compound & space group & case & method & remark & result & measured \\
\hline
Rb2MoOCl5 & I4mm & - & LDA & - & largest atomic spin magnetic moment 0.766 μB & - \\
MnCuO2 & P-1, no. 2 & - & HSEsol & - & largest atomic spin magnetic moment 3.751 μB & ordered moment 3.05 μB (triclinic, magnetically ordered, powder, for Mn, earlier neutron diffraction) \\
Sr2MnWO6 & P21/c & +1.6% biaxial strain in the (100) plane & PBEsol0 & not the ground state & largest atomic spin magnetic moment 4.424 μB & unstrained Sr2MnWO6 (P21/c): ordered moment 4.54 μB (for Mn, 2.4 K, neutron powder diffraction) \\
MnNa2F6 & P-31m, no. 162 & ferromagnetic configuration & PBEsol+SOC & - & largest atomic spin magnetic moment 2.688 μB; maximum absolute local orbital moment 0.025 μB & - \\
CrInFCl2 & P4/mmm, no. 123 & UUD spin structure & PBEsol & - & largest atomic spin magnetic moment 3.623 μB; E − E(FM start) 0.688 meV per Cr atom; mean density of states in a window of roughly ±0.4 eV centred on EF 0.174 states/eV per atom; spin polarization near EF 36.20 % & - \\
GaFeO4 & P21/c, no. 14 & - & r2SCAN & not the ground state & largest atomic spin magnetic moment 2.357 μB & - \\
oxygen (O) & P42/mnm, no. 136 & under an applied pressure of 6 GPa & sX-LDA & - & largest atomic spin magnetic moment 0.889 μB & - \\
IrBaK2O4 & I-4m2, no. 119 & biaxially strained by -2% in the (001) plane & HSE06 & - & largest atomic spin magnetic moment 1.728 μB; E_strain 9.295 meV/atom; mean in-plane normal stress in the tension-positive convention -4.123 GPa & - \\